Simulation summary

According to r2SCAN+rVV10, CsTa3Te3 (P2_1/m) has a heat of formation of -0.56 eV atom⁻¹.

According to r2SCAN, lanthanum gallate (LaGaO$_{3}$) (I4/mcm, tetragonal) (remark: without LO-TO splitting) has a highest-frequency Γ mode without LO–TO splitting of 731 cm^-1.

According to r2SCAN, TmCuNiMnO6 (R3) has a mean atomic volume of 10.3 A^3/atom.

According to r2SCAN, the Ra-Pt compound RaPt$_{2}$ (Fd$\bar{3}$m, cubic) has an α$_{sol}$ (flat surface) of 49 %, a plasmonic figure of merit −ε′/ε″ at 633 nm of 0.00, an optical reflectance for 633 nm light of 54 % and a T$_{vis}$ (daylight, 10 nm thick film) of 20 %.

According to r2SCAN, Ca$_{6}$PbSBr$_{6}$Cl$_{6}$ (R$\bar{3}$, rhombohedral) (temperature: 300) has a four-phonon scattering fraction for heat-carrying modes at 300 K from the Boltzmann transport equation with r2SCAN of 12 % and a κ-weighted median phonon MFP (r2SCAN, BTE, 300 K) of 14.7 nm.

At the self-consistent phonons (a learned potential corrected by r2SCAN, on DFT's structure as the potential relaxed it when warm) level, copper scandium sulfide (CuScS$_{2}$) (P2$_{1}$/m, monoclinic) (temperature: 300) shows a SCPH anharmonicity σ at T = 300 K excluding zero-point fluctuations (interatomic potential corrected to the r2SCAN level) of 0.34.

According to a learned potential, harmonic, on a structure that the potential relaxed and DFT didn't, the Zr-Mo compound ZrMo (Pm$\bar{3}$m, cubic) has a MLIP-predicted lowest ω$_{opt}$(Γ) (< 0 if imaginary) of 204 cm^-1, a maximum phonon frequency at Γ from a machine-learned interatomic potential (no NAC) of 204 cm^-1, a MLIP-predicted frequency of the softest cell-doubling mode (negative for an unstable mode) of 92 cm^-1, a wavenumber of the largest imaginary mode from a machine-learned force field (written as negative, 0 if absent) of 0 cm^-1, a highest phonon wavenumber calculated with a machine-learning force field of 211 cm^-1 and a first moment of the normalised phonon DOS from a machine-learned potential of 136 cm^-1.

At the r2SCAN level, nickel scandium selenide (Ni$_{2}$Sc$_{2}$Se$_{3}$) (Imm2, orthorhombic) shows a calculated density of 5.33 g/cm³, a signed distance to the hull of all other phases (positive above) of 217 meV/atom and an E$_{coh}$ of 4.75 eV atom⁻¹.

At the r2SCAN+D4 level, lithium copper sulfide (Li$_{4}$Cu$_{2}$S$_{3}$) (Fmmm, orthorhombic) shows a calculated density of 2.89 g/cm³ and a signed distance to the hull of all other phases (positive above) of 43 meV/atom.

At the PBEsol level, CsWO$_{2}$(AsO$_{4}$) (Fddd, orthorhombic) (temperature: 300) shows a largest eigenvalue of the κ$_{l}$ tensor at 300 K (Peierls–Boltzmann equation, DFT-PBEsol) of 0.95 W/m·K, a directionally averaged isotopically pure lattice thermal conductivity κ$_{lat}$ at 300 K from the Boltzmann transport equation with the PBEsol functional of 0.78 W/m·K, a proportion of heat-carrying phonon scattering caused by 4-phonon interactions at 300 K (Peierls-Boltzmann equation, DFT-PBEsol) of 35 % and a mean free path at which the normalised cumulative κ$_{ph}$ reaches 0.5 at 300 K in PBEsol BTE calculations of 2.8 nm.

At the r2SCAN+rVV10 level, Ag$_{5}$VS$_{4}$Cl$_{2}$ (Amm2, orthorhombic) shows a mean atomic volume of 21.2 A^3/atom.

According to r2SCAN, HfAl4C4 (P-3m1) has a mean atomic volume of 11.7 A^3/atom.

According to HSE06, Mg$_{5}$SiSb$_{2}$ (R$\bar{3}$m, rhombohedral) has a calculated minimum direct band gap of 1.62 eV.

According to PBEsol, the Li-Ga compound LiGa$_{2}$ (Imma, orthorhombic) has a heat of formation of -0.25 eV atom⁻¹.

At the HSE06 level, rhombohedral lanthanum aluminate (R$\bar{3}$c, rhombohedral) shows a net spin moment of 0.00 μB/atom.

Experiment gives Mg3As2 (Pn-3m) a volume of 22.70 Å³/atom (diffraction). According to r2SCAN, β-Mg3As2 (P-3m1) has a mean atomic volume of 21.2 A^3/atom.

At the HSE06+D3 level, lithium thioindate (LiInS$_{2}$) (Pmc2$_{1}$, orthorhombic) shows a net spin moment of 0.00 μB/atom.

At the r2SCAN+rVV10 with independent particles and HSE06's gap level, LiSrP (P4/nmm) shows a high-frequency dielectric constant ε$_{∞}$ in the independent-particle approximation of 7.20, a variation of the optical absorption onset with polarisation of 0.53 eV and an absorption coefficient at 589 nm of 4.71 per μm.

According to r2SCAN, sodium lead fluoride (NaPbF$_{3}$) (P6$_{3}$, hexagonal) has a high-frequency dielectric constant ε$_{∞}$ (r2SCAN) of 2.59.

According to r2SCAN+rVV10, LiY2RuI2 (P-3m1) has a ratio of the second-smallest to the smallest plasma frequency of 7.2.

According to r2SCAN, Nd$_{4}$Ti$_{4}$O$_{9}$Se$_{5}$ (Amm2, orthorhombic) has a heat of formation of -2.91 eV atom⁻¹.

At the r2SCAN level, the W-Tc-Ir compound WTcIr$_{2}$ (Pmm2, orthorhombic) shows a net spin moment of 0.00 μB/atom.

According to r2SCAN, niobium beryllium boride (NbBeB) (P$\bar{6}$m2, hexagonal) has a r2SCAN square-wire resistivity ρ (w = 8 nm, T = 300 K) of 54.9 uOhm cm.

At the r2SCAN level, Mg2Rh5ZnB2 (P4/mbm) shows a calculated density of 8.54 g/cm³, a signed distance to the hull of all other phases (positive above) of -74 meV/atom, an E$_{coh}$ of 5.08 eV atom⁻¹ and an electronic DOS g(E$_{F}$) of 0.30 per eV per atom.